Simulation summary

ScNb3C4 in Pm-3m, No. 221 | r2SCAN meta-GGA | net moment 0.0 μB per atom
CuGa3P2Se2 in P-4m2 | HSE06 hybrid DFT | energy of formation -0.6 eV per atom
BaZnO2 in P3121 | ensemble Monte Carlo (on r2SCAN's valleys corrected by HSE06) | maximum drift velocity of electrons 1.70 10⁷ cm/s | field at which electrons reach 90% of their maximum velocity 360 kV/cm | electron mobility along the field by Monte Carlo 87 cm²/(V s) | mean energy of electrons at 100 kV/cm 0.048 eV | mean velocity of electrons over their first 50 nm at 100 kV/cm 0.65 10⁷ cm/s | drift velocity of electrons at 100 kV/cm 0.67 10⁷ cm/s
Y2Pt3Ge5 in Cmc21 | r2SCAN meta-GGA | highest vibration at Γ, without the longitudinal shift 243 cm⁻¹ | lowest optical vibration 52 cm⁻¹ | frequency of Y in step with its own copies 144.4 cm⁻¹
Ag2MgSiS4 in Pc, No. 7 | r2SCAN+rVV10 | static permittivity 8
Ag3PSe4 in Pmn21 | HSE06 hybrid DFT | net moment 0.0 μB per atom
Y4BS3 in Pm-3m | r2SCAN meta-GGA | net moment 0.0 μB per atom
Sr2MgReO6 in C2/m, No. 12 | r2SCAN meta-GGA | energy of formation -2.7 eV per atom
ThAl4Si2 in Cmmm, (021) surface | r2SCAN meta-GGA | surface energy 1.0 J/m²
BiVO4 in Pnna, No. 52 | r2SCAN+rVV10 | volume 13 Å³ per atom [lab value: BiVO4 (Pbcn): volume = 13.51 Å³/atom (diffraction)]
Pd7Te in Fm-3m, No. 225 | r2SCAN meta-GGA | volume 16 Å³ per atom
YWN2 in Pnma, temperature: 300, mass of: W, mass: 96.0 | Boltzmann equation in r2SCAN, with W's mass set to 96 (remark: without scattering by electrons; metallic, and in good metals electrons carry most of the heat; the lattice part leaves out scattering by electrons, so may be too high) | mean lattice thermal conductivity at 300 K by the Boltzmann equation in r2SCAN, with one element's mass changed 27.25 W/(m K) | lattice thermal conductivity in its best direction at 300 K by the Boltzmann equation in r2SCAN, with one element's mass changed 35.83 W/(m K) | lattice thermal conductivity in its worst direction at 300 K by the Boltzmann equation in r2SCAN, with one element's mass changed 21.42 W/(m K) | ratio of the best direction's lattice thermal conductivity to the worst's at 300 K by the Boltzmann equation in r2SCAN, with one element's mass changed 1.67 | mean lattice thermal conductivity with one isotope of each element at 300 K by the Boltzmann equation in r2SCAN, with one element's mass changed 27.46 W/(m K) | lattice thermal conductivity along a at 300 K by the Boltzmann equation in r2SCAN, with one element's mass changed 24.49 W/(m K)
Pr2RhAu in P21/m | r2SCAN meta-GGA | volume 25 Å³ per atom
Al4Se3S in P63mc | r2SCAN+rVV10 | shear modulus 19 GPa | Young's modulus 48 GPa
Hf4AlSi in I422 | r2SCAN+rVV10 | width of the hyperbolic range of photon energy 0.00 eV | chroma C* 3 | lightness L* 73 | redness a* 2 | yellowness b* -2 | least plasma energy over polarisations 2.94 eV
MgGa2SnN4 in I-42m | G0W0 from r2SCAN, with spin-orbit coupling where it matters, averaged at 300 K, over all directions | mean hole mass by G0W0 1.063 mₑ
Ca3Ni2Sn7 in Cmmm, (021) surface, no spin | r2SCAN+rVV10 | surface energy 0.8 J/m²
BaSi in Cmcm, No. 63 | r2SCAN+rVV10, from the Fermi surface | mean plasma frequency 1.77 eV
HfS5 in Cmcm, No. 63 | vdW-DF3-opt2 | volume 22 Å³ per atom
Ca2PrZn in I4/mmm, (116) surface | r2SCAN+rVV10 | surface energy 0.9 J/m²
LiCaAl3N4 in I41/a, No. 88 | Boltzmann equation in r2SCAN | share of the lattice thermal conductivity that is tunnelling between modes at 300 K by the Boltzmann equation in r2SCAN 23.68 % | ratio of the best direction's lattice thermal conductivity to the worst's at 300 K by the Boltzmann equation in r2SCAN 1.41 | lattice thermal conductivity in its worst direction at 300 K by the Boltzmann equation in r2SCAN 3.66 W/(m K) | mean width of the phonons, as a share of their frequency, at 300 K by the Boltzmann equation in r2SCAN 1.76 % | mean lattice thermal conductivity at 300 K by the Boltzmann equation in r2SCAN 4.16 W/(m K) | mean lattice thermal conductivity in r2SCAN at 300 K in grains of 20 nm 2.58 W/(m K)
Ca2NdNbO6 in Pc, No. 7 | Boltzmann equation in r2SCAN | share of the lattice thermal conductivity that is tunnelling between modes in r2SCAN at 300 K 38.83 % | ratio of the best direction's lattice thermal conductivity to the worst's at 300 K by the Boltzmann equation in r2SCAN 1.10 | lattice thermal conductivity in its worst direction at 300 K by the Boltzmann equation in r2SCAN 1.54 W/(m K) | mean width of the phonons, as a share of their frequency, in r2SCAN at 300 K 5.3 % | mean lattice thermal conductivity at 300 K by the Boltzmann equation in r2SCAN 1.64 W/(m K)
TlPm3Te2 in C2/c | r2SCAN+rVV10 | density 7.92 g/cm³ | energy above competing phases 4 meV/atom | states at Fermi level 0.26 per eV per atom
AgAlSiTe4 in I-4, No. 82 | r2SCAN meta-GGA | volume 31 Å³ per atom
Ba2S3 in I41md | r2SCAN+U+rVV10 | lowest optical vibration at Γ 34 cm⁻¹ | highest vibration at Γ, with the longitudinal shift 478 cm⁻¹
sulvanite-type Cu3VSe4(311) | r2SCAN+rVV10 (remark: may be polar) | surface energy 0.8 J/m²
Sc3PdGa3 in Cmcm, No. 63 | r2SCAN meta-GGA | volume 19 Å³ per atom
Sr2ZnAl7 in P4mm, No. 99 | r2SCAN meta-GGA | energy of formation -0.3 eV per atom
ZnAlSbSe in R3m, No. 160 | r2SCAN+rVV10 | lattice thermal conductivity along a at 300 K by the Boltzmann equation in r2SCAN 9.03 W/(m K) | lattice thermal conductivity along b at 300 K by the Boltzmann equation in r2SCAN 9.03 W/(m K) | lattice thermal conductivity along c at 300 K by the Boltzmann equation in r2SCAN 9.97 W/(m K) | free path beyond which half of the heat is carried at 300 K by the Boltzmann equation in r2SCAN 74.9 nm | mean lattice thermal conductivity with one isotope of each element at 300 K by the Boltzmann equation in r2SCAN 9.53 W/(m K) | share of the heat-carrying phonons' scattering that is by four-phonon collisions at 300 K by the Boltzmann equation in r2SCAN 13.5 %
BaSrMgWO6 in F-43m, No. 216 | r2SCAN meta-GGA | net moment 0.0 μB per atom
TlP5 in Pmc21 | r2SCAN meta-GGA | density 4.18 g/cm³ | energy above competing phases -15 meV/atom | cohesive energy 3.23 eV/atom
Hg2GeSe4 in I-42m | HSE06 hybrid DFT | volume 29 Å³ per atom [lab value: Hg2GeSe4 (I-4): volume = 25.87 Å³/atom (150 K, diffraction)]